compound; space group; system; method; result; measured
trilayer nickelate La₄Ni₃O₈; -; substitutional carbon impurity at the oxygen site (site 1 of 3), 1 out of 16; DFT-PBEsol; "lattice parameter a 3.911 Å; c 26.15 Å; average nearest-neighbor distance at the 2-coordinate dopant site 1.787 Å; volumetric strain based on volume per atom 1.059 %"; -
rhombohedral Hf₂TiVN₄; No. 166; -; DFT-PBEsol; "lattice parameter a 3.088 Å; c 29.62 Å; crystallographic density Dx 10.43 g/cm3; average nearest-neighbour interatomic distance 2.151 Å; shortest interatomic contact 2.117 Å"; -
monoclinic Mg₂Zn₅O₇; No. 8; -; hybrid DFT (HSE06); "lattice parameter a 14.02 Å; b 3.237 Å; c 7.904 Å"; -
cubic LiNa₂F₄; No. 227; substitutional indium impurity at the sodium site, 25% In-doped; DFT (r2SCAN); "lattice parameter a 8.896 Å; average nearest-neighbor distance at the 6-coordinate dopant site 2.094 Å; volumetric strain based on volume per atom 0.132 %"; -
TaMo4Se10; P1; -; rVV10; "lattice parameter a 5.884 Å; b 6.726 Å; c 8.995 Å"; -
Pt2PdAl; P4/mbm; Zn substituting for Al, 1 in 8; DFT (r2SCAN); "lattice parameter a 5.336 Å; c 4.159 Å; average nearest-neighbor distance at the 8-coordinate dopant site 2.616 Å; volumetric strain based on volume per atom 0.050 %"; -
tetragonal UNiSb₂; No. 129; -; DFT-PBEsol; "lattice parameter a 4.298 Å; c 8.892 Å; crystallographic density Dx 10.92 g/cm3; average nearest-neighbour interatomic distance 2.793 Å; shortest interatomic contact 2.586 Å"; a = 4.322, c = 9.081 Å
hexagonal TaNiGa; No. 187; -; DFT (r2SCAN); "lattice parameter a 4.129 Å; c 2.869 Å; crystallographic density Dx 12.12 g/cm3; average nearest-neighbour interatomic distance 2.517 Å; shortest interatomic contact 2.384 Å"; -